GGA-PBEsol gives Ba2ZnWO6 (space group Fm-3m) (-1.2% uniaxial deformation along [110]) (remark: doubtful) a hole effective mass (harmonic mean over directions) of 0.785 m0.
GGA-PBE gives RhCoPt2 (space group C2/m) a DOS within ~0.2 eV of E_F of 1.358 states/eV per atom, an average v_F of 3.054 10⁵ m/s, a spin polarisation near the Fermi level of -18.91 % and a highest spin magnetic moment among all atomic sites of 1.994 μ_B.
GGA-PBE gives Li2CdMn3O8 (space group R-3m) (under biaxial strain of -3% in the (11-20) plane) a highest spin magnetic moment among all atomic sites of 2.446 μ_B and an average of the two in-plane principal stresses (tension taken as positive) of -5.605 GPa.
Measurements on Ge (Fd-3m) find a volume of 22.63 Å³/atom (diffraction). GGA-PBE gives diamond-cubic Ge (space group Fd-3m) a mean atomic volume of 24 Å^3/atom.
GGA-PBE gives rocksalt HgTe (remark: doubtful: it includes the strain energy of another functional's geometry) a total energy per atom referenced to the wurtzite (B4) structure of 143.2 meV atom⁻¹.
PET-OMat-S (machine-learned potential) predicts that Y2Ni12As7 (space group P-6) (under biaxial strain of -1% in the (0001) plane) has an elastic strain energy of 2.056 meV atom⁻¹ and an average of the two in-plane principal stresses (tension taken as positive) of -2.423 GPa.
GGA-PBEsol gives BaHfNi4Al6 (space group P6/mmm) (-2% uniaxial strain along [1-100]) a mean atomic volume of 16 Å^3/atom.
GGA-PBE gives La2FeAlO6 (space group I4/m) (-3% biaxial strain in the (110) plane) (remark: doubtful: the cells may be in different spin or electronic states, so their differences needn't come from the stated change) a mean atomic volume of 11 Å^3/atom.
vdW-DF-C09 gives hexagonal YAlO3 (space group P6_3/mmc) (under biaxial strain of +3% in the (11-20) plane) a theoretical minimum direct band gap of 3.673 eV.
GGA-PBEsol gives SnSiO4 (space group I-4) an electron effective mass of 0.60 m0.
GGA-PBE gives Sc3AlSi (space group Pm-3m) a formation energy from the elements of -0.1 eV/atom.
r²SCAN predicts that KLiH2S2 (space group P-4m2) (pressure: 4 GPa) has an electron effective mass of 0.44 m0.